Calculated properties

1. zincblende CdTe in F-43m, uniaxially strained by +1.5% along [110]: SCAN+rVV10 cell volume per atom 34.6 Å3/atom [experiment: unstrained CdTe (F-43m): volume 34.01 Å³/atom (diffraction)]
2. FeBe3 in P4/mmm: rev-vdW-DF2 (remark: not the ground state) cell volume per atom 8.4 Å3/atom
3. CoTe in P6₃/mmc: MS-PBEl cell volume per atom 16.9 Å3/atom
4. HfTiIr₂Ag₂Ga₂ in P-4m2: DFT (PBEsol) cell volume per atom 15.6 Å3/atom
5. CsBiS₂ in R-3m: DFT (PBEsol) cell volume per atom 29.7 Å3/atom
6. ScAuAg in I4mm: DFT (PBEsol) cell volume per atom 17.9 Å3/atom
7. TaAu₂ in I4/mmm: PET-OMAD-S (machine-learned potential) cell volume per atom 16.9 Å3/atom
8. Si₂GeO₆ in Cc: r2SCAN meta-GGA cell volume per atom 12.9 Å3/atom
9. MgLuNO in Pmma: r2SCAN meta-GGA cell volume per atom 13.6 Å3/atom
10. LuAg₂ in I4/mmm: optB88-vdW cell volume per atom 20.6 Å3/atom
11. Nb₂CP₂ in C2/m: HSE06+D3(BJ) cell volume per atom 13.1 Å3/atom
12. Mg₂Cd₃ZnSe₆ in C222: DFT (PBEsol) cell volume per atom 26.4 Å3/atom